DFT-HSE06 predicts that Bi2O3 (P23) has a calculated minimum vertical gap between the valence and conduction bands of 3.07 eV. When Bi2O3 (β, tetragonal, P-421c) is measured, the band gap is 2.58 eV.

DFT-HSE06 predicts that MgCd4S5 (I-4) has a calculated minimum vertical gap between the valence and conduction bands of 2.59 eV.

DFT-HSE06 gives MgSnF4 (Pnna) a calculated minimum vertical gap between the valence and conduction bands of 3.94 eV and a calculated band gap including spin-orbit coupling of 3.92 eV.

DFT-HSE06 gives boehmite (AlO(OH)) (Cmc2_1) a calculated minimum vertical gap between the valence and conduction bands of 7.34 eV.

DFT-HSE06 predicts that Na2TeO3 (P2_1/c) has a calculated minimum vertical gap between the valence and conduction bands of 4.37 eV and a calculated band gap including spin-orbit coupling of 4.30 eV.

DFT-HSE06 gives B3ON2F (Pnma) a calculated minimum vertical gap between the valence and conduction bands of 6.68 eV.

DFT-HSE06 gives Ca2MnTiO6 (P2_1/c) a calculated minimum vertical gap between the valence and conduction bands of 3.20 eV.

r²SCAN+U predicts that PtRuCl6 (Fdd2) has a calculated minimum vertical gap between the valence and conduction bands of 0.84 eV.

DFT-HSE06 gives CsRbGdLuO4 (P2/m) a calculated minimum vertical gap between the valence and conduction bands of 4.21 eV and a calculated band gap including spin-orbit coupling of 3.87 eV.

DFT-HSE06 gives TiV4MoO9 (P-3) a calculated minimum vertical gap between the valence and conduction bands of 1.56 eV, a theoretical density of 5.26 g cm⁻³ and an E_compound − E_competing phases of 33 meV per atom.

DFT-HSE06 predicts that eulytine (Bi4Si3O12) has a calculated minimum vertical gap between the valence and conduction bands of 5.40 eV. In experiments on it, the optical gap is 4.35 eV (single crystal, transmission cut-off wavelength).

DFT-HSE06 predicts that Li31Zr16N31 (Cm) has a calculated minimum vertical gap between the valence and conduction bands of 1.37 eV and a calculated band gap including spin-orbit coupling of 1.30 eV.

DFT-HSE06 gives Zn(NH2)F (P2_12_12_1) a calculated minimum vertical gap between the valence and conduction bands of 4.98 eV, a theoretical density of 2.86 g cm⁻³ and an E_compound − E_competing phases of -45 meV per atom.

DFT-HSE06 gives Na2CuVS4 (Fddd) a calculated minimum vertical gap between the valence and conduction bands of 2.21 eV.

HSE06+D3 predicts that Cs4LiAg3Te2S2 (P2) has a calculated minimum vertical gap between the valence and conduction bands of 2.19 eV, a calculated band gap including spin-orbit coupling of 1.99 eV, a theoretical density of 5.62 g cm⁻³ and an E_compound − E_competing phases of 46 meV per atom.

DFT-HSE06 gives MgZnBe2Te4 (Pc) a calculated minimum vertical gap between the valence and conduction bands of 2.89 eV.

DFT-HSE06 gives RbZr2N3 (I4/mmm) a calculated minimum vertical gap between the valence and conduction bands of 2.08 eV and a theoretical density of 5.40 g cm⁻³.

DFT-HSE06 gives Te4S5 (C2) a calculated minimum vertical gap between the valence and conduction bands of 1.40 eV.

DFT-HSE06 predicts that LiTlSe2 (I-42d) has a calculated minimum vertical gap between the valence and conduction bands of 1.64 eV and a calculated band gap including spin-orbit coupling of 1.50 eV.

DFT-r2SCAN gives YTi2O4 (Cmcm) a calculated minimum vertical gap between the valence and conduction bands of 0.28 eV.

DFT-HSE06 predicts that MgIn2Se4 (I-4) has a calculated minimum vertical gap between the valence and conduction bands of 2.30 eV.

DFT-HSE06 gives zinc-blende ZnS (F-43m) a calculated minimum vertical gap between the valence and conduction bands of 3.37 eV. Measurements on ZnS (F-43m) find a band gap of 3.7 eV (sphalerite, 0 K).

DFT-HSE06 gives NaLi2Sr8Cu2Si4I2Cl3 (R-3m) a calculated minimum vertical gap between the valence and conduction bands of 0.59 eV.

DFT-HSE06 gives Ac6NiI10 (P-1) a calculated minimum vertical gap between the valence and conduction bands of 0.49 eV.